Calculated properties

GdCo3Ni2 (Cmmm) | GGA-PBEsol (remark: not the ground state) | D(E) averaged from about 0.4 eV below to about 0.4 eV above E_F 1.367 states/eV per atom | DOS spin polarization near E_F -59.06 % | maximum site-projected spin moment 6.802 Bohr magnetons
SrMg2 (P63/mmc, No. 194), neutral magnesium vacancy defect (site 1 of 2), 36 atoms per supercell | r²SCAN | D(E) averaged from about 0.4 eV below to about 0.4 eV above E_F 0.661 states/eV per atom
NbSeTe (P-6m2, No. 187), neutral interstitial oxygen atom, 24 atoms per supercell | GGA-PBE (remark: doubtful) | D(E) averaged from about 0.4 eV below to about 0.4 eV above E_F 0.746 states/eV per atom
Bi2Se (P-3m1, No. 164), tellurium substitutional on selenium (6-fold site), sublattice concentration 1/12 | r²SCAN | D(E) averaged from about 0.4 eV below to about 0.4 eV above E_F 0.564 states/eV per atom
GeSiCSn (P3m1, No. 156), boron substitutional on carbon, doped with 25% boron, biaxially strained by -3% in the ordered crystal's own (0001) plane | GGA-PBEsol | D(E) averaged from about 0.4 eV below to about 0.4 eV above E_F 0.104 states/eV per atom
δ-molybdenum mononitride (P63mc, No. 186), carbon substitutional on nitrogen (site 2 of 2), sublattice concentration 1/16 | GGA-PBEsol | D(E) averaged from about 0.4 eV below to about 0.4 eV above E_F 0.439 states/eV per atom
BeGePAs (R3m), S substituting for As, 25% S | GGA-PBE | D(E) averaged from about 0.4 eV below to about 0.4 eV above E_F 0.140 states/eV per atom
TiSSe (P-6m2, No. 187) | GFN1-xTB (tight binding) (remark: doubtful: it relaxed to a cell whose proportions differ from the given one's by over 8%) | D(E) averaged from about 0.4 eV below to about 0.4 eV above E_F 0.884 states/eV per atom
Ti2CN (I41/amd, No. 141), arsenic substitutional on nitrogen, sublattice concentration 1/8 | r²SCAN | D(E) averaged from about 0.4 eV below to about 0.4 eV above E_F 0.303 states/eV per atom
Ru3IrNi2Al6 (P4mm, No. 99), neutral aluminum vacancy defect (next to 6 Al, 2 Ir, 2 Ni and 4 Ru), 24 atoms per supercell | GGA-PBE | D(E) averaged from about 0.4 eV below to about 0.4 eV above E_F 0.519 states/eV per atom
VSiC2 (P3m1, No. 156), phosphorus substitutional on carbon (next to 1 Si and 3 V), 12.5% P doping | GGA-PBEsol | D(E) averaged from about 0.4 eV below to about 0.4 eV above E_F 0.517 states/eV per atom | net spin magnetic moment per cell 0.001 Bohr magnetons | maximum site-projected spin moment 0.001 Bohr magnetons
TaWS3Se (P3m1, No. 156), neutral tungsten vacancy defect, 24 atoms per supercell | LDA | D(E) averaged from about 0.4 eV below to about 0.4 eV above E_F 0.611 states/eV per atom
Hf3Se5Te (P3m1, No. 156) | PBE+D3(BJ) | D(E) averaged from about 0.4 eV below to about 0.4 eV above E_F 0.146 states/eV per atom
magnesium diboride (MgB2) (Cmmm, No. 65) | GGA-PBE | D(E) averaged from about 0.4 eV below to about 0.4 eV above E_F 0.226 states/eV per atom | intraband plasma frequency ω_p (isotropic average) 7.043 eV | product of resistivity and electron mean free path, averaged over directions 9.084 10⁻¹⁶ Ω m² [experiment: MgB2 (P6/mmm): plasma energy 6.3 eV (roughly, along c, from the spectral weight below 1.7 eV, at room temperature, by ellipsometry and reflectivity, on a single crystal)]
Pt2SSe2Te (P3m1, No. 156) | PBE+D3(BJ) | D(E) averaged from about 0.4 eV below to about 0.4 eV above E_F 0.279 states/eV per atom
PdTa2S4Se2 (Cm), Hf substituting for Ta (next to 3 S and 4 Se), 16.7% Hf | PBE+D3(BJ) (remark: doubtful) | D(E) averaged from about 0.4 eV below to about 0.4 eV above E_F 0.205 states/eV per atom
PdTeSe (P213) | GGA-PBE | D(E) averaged from about 0.4 eV below to about 0.4 eV above E_F 0.556 states/eV per atom
TaWS4, niobium substitutional on tantalum in a sheet, sublattice concentration 1/6 | GGA-PBEsol | D(E) averaged from about 0.4 eV below to about 0.4 eV above E_F 0.410 states/eV per atom
TaNbMn4 (F-43m, No. 216) | optB88-vdW | D(E) averaged from about 0.4 eV below to about 0.4 eV above E_F 1.437 states/eV per atom | DOS spin polarization near E_F 2.33 % | maximum site-projected spin moment 0.346 Bohr magnetons
Sc4Ir7Si6 (Im-3m, No. 229) | r2SCAN+D3(BJ)-ATM+SOC | D(E) averaged from about 0.4 eV below to about 0.4 eV above E_F 0.424 states/eV per atom
BaAl4 (I4/mmm), neutral Al interstitial, 25-atom cell | PBE+D4 | D(E) averaged from about 0.4 eV below to about 0.4 eV above E_F 0.356 states/eV per atom
B2 YIn (Pm-3m, No. 221) | WC | D(E) averaged from about 0.4 eV below to about 0.4 eV above E_F 0.630 states/eV per atom
CaZn4Pd (Cmmm, No. 65) | GGA-PBE | D(E) averaged from about 0.4 eV below to about 0.4 eV above E_F 0.410 states/eV per atom | CaPd5–CaZn5 mixing energy (P6/mmm endmembers as reference) -144.3 meV/atom
TaWMoP3 (Amm2), C substituting for P (next to 4 Mo and 2 W), 16.7% C | LDA | D(E) averaged from about 0.4 eV below to about 0.4 eV above E_F 0.384 states/eV per atom